Calculated properties

| formula | symmetry | system | theory | remark | result | measured |
|---|---|---|---|---|---|---|
| alpha-Cl₉Cs₃Sb₂ | P321, No. 150 | r2SCAN+rVV10 optimized structure | G0W0@r²SCAN | - | calculated Eg^dir 4.00 eV | Cl9Cs3Sb2 (orthorhombic beta phase, Pnma): optical gap 2.98 eV (UV-vis diffuse reflectance) |
| Ag₂O₄W | Pnn2, No. 34 | - | r²SCAN+D3 | the highest of several in any direction | zone-center LO phonon frequency 897 cm^-1 | - |
| IrSb₃ | Im3̄, No. 204 | - | HSE06 hybrid DFT | - | calculated Eg^dir 0.74 eV | - |
| gahnite (Al₂O₄Zn) | - | - | DFT-LDA | - | static dielectric constant κ 8.6 | static permittivity 8.5 (spinel, ceramic, at microwave frequency) |